Simulation summary

* Mg2CdZnTe4 (Cm): DFT-PBE E_form -0.7 eV per atom
* ZnMnF4 (P4/mmm): DFT-PBE total magnetic moment per atom 0.8 μ_B/atom
* VNbTe4 (P-6m2): DFT (LDA) total magnetic moment per atom 0.1 μ_B/atom
* Sr2CaZr2O7 (I4mm): vdW-DF-cx effective mass of electrons 0.52 m₀
* SnPb3Te4 (R3m): DFT-PBEsol mean atomic volume 33 Å^3/atom
* TiMoN (Imma): DFT-PBEsol mean atomic volume 12 Å^3/atom
* Al3B4N7 (Cm), at 8 GPa: r2SCAN+rVV10 directionally averaged hole effective mass (harmonic mean) 1.056 m₀
* Li2FeO2 (Immm): BLYP near-Fermi-level density of states (DOS, window half-width ≈ 0.2 eV) 0.291 states/eV per atom, degree of spin polarisation around EF -100 %, largest on-site spin moment 1.863 Bohr magnetons
* NbZrO4 (P-4m2): MACE-MPA-0 (machine-learned potential) (remark: without LO-TO splitting) top zone-centre optical mode 566 cm⁻¹
* Sn2PbTe3 (P-3m1): DFT-PBE E_form -0.3 eV per atom
* tetragonal PbTiO3 (P4mm), ε_biax = +1.5% in the (100) plane: GW (G0W0 from PBE) theoretical Eg (direct) 3.943 eV
* InGaSb2 (P3m1): RPBE mean atomic volume 34 Å^3/atom
* Mn2Fe2N (Cmmm), uniaxial strain ∥ [001]: -1.5%: DFT-PBEsol (remark: doubtful) total magnetic moment per atom 1.5 μ_B/atom
* Al5PAs2Sb2 (Cm), uniaxial strain ∥ [001]: +2.4%: PET-MAD-S 1.6 (machine-learned potential) mean atomic volume 25 Å^3/atom
* Nb2MoReS8 (Pmm2), +0.8% uniaxial strain along [100]: GFN1-xTB (tight binding) theoretical bandgap energy 0.0 eV
* Ni2AuAg (C2/m), ferromagnetic order: DFT-PBE a-axis lattice constant 8.842 Å, lattice constant b 2.773 Å, c-axis lattice parameter 4.815 Å, density 12.07 g/cm³, mean nearest-neighbor separation 2.688 Å, conventional-cell β 100.3 deg
* TiTaSi2 (Pmm2): PET-MAD-S 1.6 (machine-learned potential) softest optical mode frequency at q = 0 (negative if unstable) 134.3 cm⁻¹
* GeSi2O6 (C222): DFT-PBE a-axis lattice constant 5.168 Å, lattice constant b 9.104 Å, c-axis lattice parameter 5.698 Å, density 2.785 g/cm³, mean nearest-neighbor separation 1.637 Å, distance from silicon to the closest atom in its first coordination shell 1.621 Å
* CdS (P6_3mc): DFT-PBEsol theoretical bandgap energy 1.0 eV; vs measured: CdS (cubic, F-43m): band gap = 2.41 eV
* TaSi5C6 (R3): PET-OMAD-S (machine-learned potential) mean atomic volume 11 Å^3/atom
* Li2TaNbO6 (R-3), ε_biax = +1.2% in the (0001) plane: DFT-PBEsol mean atomic volume 11 Å^3/atom
* Na2CO3 (C2/m), ε_biax = +2.4% in the (100) plane: revPBE+D3(BJ) mean atomic volume 12 Å^3/atom; vs measured: unstrained Na2CO3 (C2/m): volume = 11.39 Å³/atom (110 K, diffraction)
* SnSi7 (P3m1), ε_biax = +1% in the (0001) plane: PET-MAD-S 1.6 (machine-learned potential) mean atomic volume 22 Å^3/atom
* Co2PtNi (Pmmm): EAM (force field) G_Hill 57.42 GPa, Hill-averaged Young's modulus 156.6 GPa, ν_VRH 0.363, aggregate compressional wave velocity VP 4.517 km s⁻¹, polycrystalline transverse sound velocity 2.093 km s⁻¹, elastic-constant Debye temperature TD 308.6 K